We ran PBEsol on Sn₂In₃PtSr₃ [No. 189] (-0.5% uniaxial strain along [0001]) and found that its volume is 27 Å³ per atom.
We ran PET-OMat-S (machine-learned potential) on YSc₃N₂ [No. 194] and found that its volume is 17 Å³ per atom.
We ran SevenNet-0 (machine-learned potential) on monoclinic WZnO₄ (+2% uniaxial strain along [001]) and found that its volume is 12 Å³ per atom. Measurements on unstrained WZnO4 (P2/c) find a volume of 11.07 Å³/atom (293 K, diffraction).
We ran r2SCAN on Cu₃AuPd [No. 15] and found that its volume is 13 Å³ per atom.
When Pb₂ScLiO₆ [No. 146] is calculated with SevenNet-0+D3(BJ) (machine-learned potential), the volume is 13 Å³ per atom.
When Bi₂SnMg [No. 122] (at 6 GPa) is calculated with TPSS, the volume is 33 Å³ per atom.
When AlNi₂Mn [No. 123] is calculated with LDA, the volume is 11 Å³ per atom.
When bcc Fe (-2.4% uniaxial strain along [111]) is calculated with LDA, the volume is 10 Å³ per atom. As measured, unstrained Fe (Im-3m) has a volume of 11.70 Å³/atom (8 K, diffraction).